Within DFT-LDA, Cu4O3 in I41/amd ((001) in-plane biaxial strain of +1.2%) is found to have a density of states within about 0.4 eV of the Fermi level of 0.469 states/eV per atom, a spin polarisation near the Fermi level of 2.63 %, a largest spin moment on one atom of 0.149 μB, an energy relative to the unstrained cell of 0.597 meV/atom and a mean in-plane stress, positive in tension of 1.376 GPa. As measured, unstrained Cu4O3 (I41/amd) has an ordered moment of 0.46 μB (single crystal, for Cu, single-crystal neutron diffraction).
Within GGA-PBEsol, Mo3Al8 in C2/m (-3% uniaxial deformation along [010], cell otherwise fixed) is found to have a density of states within about 0.4 eV of the Fermi level of 0.215 states/eV per atom, an energy relative to the unstrained cell of 11.46 meV/atom and a uniaxial stress, positive in tension of -8.467 GPa.
Within GGA-PBEsol, Nb2CN in P4/mmm is found to have a density of states within about 0.4 eV of the Fermi level of 0.415 states/eV per atom and an energy relative to the Imma order of 13.83 meV/atom.
Within AM05, Ti3CrMo2N6 in P-6 ((0001) in-plane biaxial strain of +1.5%) is found to have a density of states within about 0.4 eV of the Fermi level of 0.320 states/eV per atom, a spin polarisation near the Fermi level of 15.40 %, a largest spin moment on one atom of 0.329 μB, an energy relative to the unstrained cell of 8.379 meV/atom and a mean in-plane stress, positive in tension of 9.082 GPa.
WMoPt3Al7 in P312 was studied in vdW-DF, where its density of states within about 0.4 eV of the Fermi level equals 0.430 states/eV per atom.
Within GGA-PBEsol, C14 ZrCr2 in P63/mmc is found to have a density of states within about 0.4 eV of the Fermi level of 0.924 states/eV per atom.
Within GGA-PBE, Ga4PAsSb2 in P1 (Cm-type order, 46% pairs of dissimilar atoms) is found to have a density of states within about 0.4 eV of the Fermi level of 0.059 states/eV per atom.
Within GGA-PBEsol, CoNi3Si8 in C2/m (uniaxial strain ε = +1% along [010]) is found to have a density of states within about 0.4 eV of the Fermi level of 0.194 states/eV per atom, an energy relative to the unstrained cell of 0.670 meV/atom and a uniaxial stress, positive in tension of 1.941 GPa.
Within MS2, HfWTi2O8 in Cmm2 is found to have a density of states within about 0.4 eV of the Fermi level of 0.285 states/eV per atom, a spin polarisation near the Fermi level of 55.54 % and a largest spin moment on one atom of 0.807 μB.
HfWO2 in P-6 was studied in DFT-LDA, where its density of states within about 0.4 eV of the Fermi level equals 0.572 states/eV per atom.
TaMo3S8 in Pmm2 was studied in optB86b-vdW (remark: doubtful), where its density of states within about 0.4 eV of the Fermi level equals 0.226 states/eV per atom.
Pd4Se3S5 in R3 (-1.6% biaxial strain in the (0001) plane) was studied in GGA-PBEsol, where its density of states within about 0.4 eV of the Fermi level equals 0.579 states/eV per atom, its energy relative to the unstrained cell equals 4.070 meV/atom and its mean in-plane stress, positive in tension equals -2.167 GPa.